Crystal; Space group; System; Method; Remark; Bulk modulus [GPa]; measured
NbVIr6; No. 225; -; PET-OMAD-S (machine-learned potential); -; 318; -
CdPb3F8; No. 221; -; GGA-PBEsol; -; 84; -
hexagonal close-packed Ru; -; at 4.5 GPa; GGA-PBEsol; -; 371; Ru (hcp, P63/mmc) at ambient pressure: bulk modulus 320.8 GPa
pyrite-type OsS2; No. 205; -; GGA-PBEsol; -; 221; -
K4ZnP2; No. 166; -; GGA-PBEsol; -; 18; -
rock salt PbS; -; -; GGA-PBEsol; -; 60; bulk modulus 59.3 GPa (galena, single crystal, 298 K, from single-crystal elastic constants)
AuCu3-type YPt3; -; -; PET-MAD-S 1.6 (machine-learned potential); -; 155; -
wurtzite SiGe; P63mc; +1.2% biaxial strain in the (0001) plane; GGA-PBEsol; -; 74; -
RuCoSi2; P4/mmm; on the lattice of RuCoAl2; GGA-PBE; -; 160; -
HfTiGe2Si2; No. 22; -; PET-MAD-S 1.6 (machine-learned potential); -; 117; -
PdAuSn; No. 139; -; GGA-PBE; -; 105; -
TaNb; Pm-3m; -; GGA-PBEsol; -; 196; -
LiIrGa2; Fm-3m; at 3 GPa; GGA-PBEsol; -; 154; -
Ta3TiC2; P3m1; -; PET-OMat-S (machine-learned potential); doubtful: the cell is unstable against strain in DFT; 208; -
Ca4SeO3; No. 221; -; PET-OMAD-S (machine-learned potential); -; 81; -
ZrMoC2; No. 187; -; GGA-PBEsol; -; 293; -
wurtzite InN; -; at 1.5 GPa; GGA-PBEsol; -; 143; InN (wurtzite, P63mc) at ambient pressure: bulk modulus 144 GPa (X-ray diffraction)
TaMoW2; P4/mmm; -; MACE-MPA-0 (machine-learned potential); -; 332; -
ZnO; F-43m; +2% uniaxial strain along [001]; GGA-PBEsol; -; 145; unstrained ZnO (P63mc): bulk modulus 143 GPa
Pt2Si; No. 139; at 7.5 GPa; GGA-PBEsol; -; 268; -
MgAgSn; No. 216; -; TPSS; -; 60; -
chalcopyrite AgInTe2; -; -; GGA-PBEsol; -; 44; bulk modulus 34.01 GPa (powder)
rock-salt PbTe; Fm-3m; -; GGA-PBE; -; 39; bulk modulus 41 GPa (cubic, 293 K, polycrystal average from single-crystal data)
MgNiAs; No. 216; -; GGA-PBEsol; -; 103; -